First-principles data

DFT (PBE) gives GeSi7 [P-4m2] (with -3% equibiaxial strain applied parallel to (001)) a lattice constant a of 3.780 Å and a unit-cell edge length c of 11.22 Å.
DFT (PBE) predicts that a sheet of Hf2Sn2Se3S5 [Cm] (1 layer) (remark: doubtful: the gap is so narrow that the bands may be crossed or inverted) has a computed band gap of 0.11 eV.
r2SCAN meta-GGA predicts that an arsenic substitutional on phosphorus in Pd5InP [P4/mmm] (16.7% As doping) has a lattice constant a of 3.967 Å, a unit-cell edge length c of 6.973 Å, an average of the 8 shortest interatomic distances from the doping site of 2.483 Å and a relative change in mean atomic volume of 0.729 %.
PET-OMat-S (machine-learned potential) predicts that LaNiSi [I4_1md] has an E_f of -0.72 eV/atom.
PBEsol+D3 predicts that the (100) InGa2Sb3 surface [I-4m2] (4.4 Å thick film) has an ionisation energy of 4.61 eV.
r2SCAN+SOC predicts that the (010) Au2InSb surface [P2_1/m] (8.6 Å thick film) (remark: doubtful: it includes the strain energy of another functional's geometry) has a surface energy γ of 0.41 J/m².
DFT (PBE) gives the (11-20) surface of Ga2NP [P3m1] (5.3 Å film) an ionisation energy of 5.40 eV.
DFT-LDA gives a neutral manganese-on-lithium antisite defect (site 2 of 3) in layered Li2MnO3 (36-atom supercell) (remark: doubtful: the moment doesn't fit the electron count, so bands are partly filled on this k-mesh) a M_tot per cell of 4.987 μB and a maximum atom-resolved spin moment of 3.516 μB.
r2SCAN meta-GGA gives a neutral nitrogen vacancy (next to 1 Nb and 5 Ti) in Ti4NbN5 [C2/m] (30-atom supercell) an avg. 1NN radial relaxation around the defect (+ outward, − inward) of 0.063 Å and a maximum displacement of a host atom from its unrelaxed position of 0.085 Å.
r2SCAN meta-GGA predicts that a neutral Sc vacancy (site 2 of 2) in Sc3Al2N5 [C2/m] (30-atom cell) has an avg. 1NN radial relaxation around the defect (+ outward, − inward) of 0.090 Å and a maximum displacement of a host atom from its unrelaxed position of 0.188 Å.
r2SCAN+rVV10 predicts that Ge3SSeTe [P3m1] has an effective mass of electrons of 0.28 m_e.
EAM (force field) predicts that Ag [Fm-3m] has a V/N of 17.1 Å^3/atom. Experimentally, it has a volume of 16.87 Å³/atom (diffraction).
WC gives Ba2ZrRuO6 [P4/mmm] (remark: doubtful: it includes the strain energy of another functional's geometry) an E_f of -2.78 eV/atom.
PBE0@PBE gives In2Ga4SeS5 [Cm] a computed minimum direct band gap of 2.525 eV.
r2SCAN meta-GGA predicts that the (11-20) GaAlN2 surface [R3m] (9.4 Å thick film) has an E_vac − E_CBM of 3.36 eV.
DFT (PBEsol) gives Fe2TeS3 [Pm] an E_f of -0.49 eV/atom.
DFT (PBEsol) predicts that a bismuth substitutional on germanium in SnGe2SiO8 [C2] (site fraction 1/4) has a substitutional energy of 3.24 eV.
DFT (PBE) predicts that Au substituting for Rh in RhCo [R-3m] (1 in 16) (remark: doubtful) has a M_tot per cell of 37.95 μB.
MACE-MPA-0 (machine-learned potential) predicts that the (100) Ti2IrNiSi2 surface [Pmn2_1] (7.4 Å thick film) has a surface energy γ of 2.44 J/m².
PBE+D3(BJ) predicts that a nanosheet of In2Ga2SSe3 [Cm] (2-layer-thick film) (remark: doubtful) has an ionisation energy of 5.58 eV.
DFT (PBEsol) gives the (0001) D024 TiNi3 surface (18.5 Å thick film) a work function of 5.09 eV.
RPBE gives a (11-20) film of GeTe (about 13 Å thick) an E_vac − E_CBM of 3.97 eV.
DFT (PBE) gives the (001) ScGe surface [Cmcm] (16.8 Å thick film) a work function of 3.66 eV.
HSE06 hybrid DFT predicts that a (110)-oriented surface of orthorhombic tridymite (SiO2) [C222_1] (13.2 Å thick film) has an ionisation energy of 7.60 eV. Measurements on SiO2 (amorphous) find an ionisation energy of 9.4 eV.